Calculated properties

La-326 (I4/mmm), at 8 GPa by MACE-MPA-0 (machine-learned potential) → volume 14 Å³/atom; vs experimental value: La3Ni2O6 (I4/mmm) at ambient pressure: volume = 13.83 Å³/atom (298 K, diffraction)
Fe2Pt3Pd7 (C2/m) by r2SCAN → net spin moment 0.8 μB per atom